Simulation summary

Task: estimate the HSE06 hybrid DFT result for PbPdF6 (space group R-3m).
Answer: calculated least direct gap 3.56 eV

Task: estimate the HSE06 hybrid DFT result for Hg3GeSeS4 (space group P1).
Answer: calculated least direct gap 1.75 eV

Task: estimate the r2SCAN meta-GGA result for delafossite FeAgO2 (space group R-3m, no. 166).
Answer: calculated least direct gap 0.95 eV
In experiments on FeAgO2 (R-3m), the optical gap is 1.82 eV (3-layer polytype, powder, diffuse reflectance).

Q: What does HSE06 hybrid DFT give for WMo2Se4S2 (space group P-6m2)?
A: The calculated least direct gap is 1.34 eV.

Q: What does HSE06 hybrid DFT give for TaSnAlSrO6 (space group R3m, no. 160)?
A: The calculated least direct gap is 3.88 eV.

Task: estimate the HSE06 hybrid DFT result for KC4N3 (space group Pmmn, no. 59).
Answer: calculated least direct gap 5.07 eV

Q: What does HSE06 hybrid DFT give for SnBa3KSb (space group Pmc21, no. 26)?
A: The calculated least direct gap is 0.70 eV.

Q: What does HSE06 hybrid DFT give for RbN3 (space group C2/m, no. 12)?
A: The calculated least direct gap is 5.42 eV.

Task: estimate the HSE06 hybrid DFT result for ordered Ca3GeSe1.5S2.5 (space group Pm, no. 6).
Answer: calculated least direct gap 1.32 eV, density 3.45 g/cm³ and energy above competing phases 39 meV/atom

Task: estimate the HSE06 hybrid DFT result for TaTlCl6 (space group C2/c, no. 15).
Answer: calculated least direct gap 3.81 eV and calculated band gap with spin-orbit coupling 3.73 eV

Q: What does HSE06 hybrid DFT give for AlTeI (space group P21/c, no. 14)?
A: The calculated least direct gap is 3.17 eV.

Task: estimate the r²SCAN+D4 result for ScOCl (space group Pmmn).
Answer: calculated least direct gap 4.79 eV

Q: What does HSE06 hybrid DFT give for ZrGeO3 (space group R-3)?
A: The calculated least direct gap is 3.86 eV.

Q: What does r2SCAN meta-GGA give for Cs3PO4 (space group Pmmn, no. 59)?
A: The calculated least direct gap is 4.62 eV.

Task: estimate the r2SCAN meta-GGA result for GaMg2CaN3 (space group P63mc, no. 186).
Answer: calculated least direct gap 1.38 eV

Q: What does HSE06 hybrid DFT give for CaGeF6 (space group R-3, no. 148)?
A: The calculated least direct gap is 9.03 eV.

Q: What does HSE06 hybrid DFT give for CsH (space group Cmcm, no. 63)?
A: The calculated least direct gap is 3.55 eV.
In experiments on CsH (Fm-3m), the band gap is 4.4 eV (at zero pressure).

Q: What does HSE06 hybrid DFT give for AlScO3 (space group R3c, no. 161)?
A: The calculated least direct gap is 6.81 eV.

Q: What does HSE06 hybrid DFT give for wurtzite AlN?
A: The calculated least direct gap is 5.63 eV.
Experiment gives it a band gap of 6.2 eV (wurtzite, 300 K, direct).

Task: estimate the HSE06 hybrid DFT result for Ag3Na2KP2 (space group R-3m, no. 166).
Answer: calculated least direct gap 1.24 eV

Q: What does HSE06 hybrid DFT give for AcLaO2F2 (space group P-4m2, no. 115)?
A: The calculated least direct gap is 6.14 eV and the calculated band gap with spin-orbit coupling is 5.91 eV.

Task: estimate the HSE06 hybrid DFT result for H2SeO4 (space group P-4, no. 81).
Answer: calculated least direct gap 6.49 eV

Q: What does HSE06 hybrid DFT give for NbOBrF (space group Imm2, no. 44)?
A: The calculated least direct gap is 1.93 eV.

Q: What does HSE06 hybrid DFT give for Na2Ge3P3 (space group C2/m)?
A: The calculated least direct gap is 2.05 eV.

Q: What does HSE06 hybrid DFT give for BiScO4 (space group C2/c)?
A: The calculated least direct gap is 2.33 eV.

Task: estimate the HSE06 hybrid DFT result for Ca2SrPN (space group Cc, no. 9).
Answer: calculated least direct gap 1.91 eV

Q: What does DFT (PBEsol) give for PON (space group Pnma, no. 62)?
A: The calculated least direct gap is 4.16 eV.

Q: What does HSE06 hybrid DFT give for SnAsPS (space group Pmn21, no. 31)?
A: The calculated least direct gap is 1.03 eV.

Q: What does HSE06 hybrid DFT give for ReAgO4 (space group P3121, no. 152)?
A: The calculated least direct gap is 3.99 eV.

Task: estimate the r2SCAN meta-GGA result for IrRb3O4 (space group I4/mmm, no. 139).
Answer: calculated least direct gap 0.42 eV

Q: What does HSE06 hybrid DFT give for Yb4Sb2S (space group I-42d, no. 122)?
A: The calculated least direct gap is 0.96 eV.

Q: What does HSE06 hybrid DFT give for HfSeS2 (space group P21/m)?
A: The calculated least direct gap is 1.75 eV.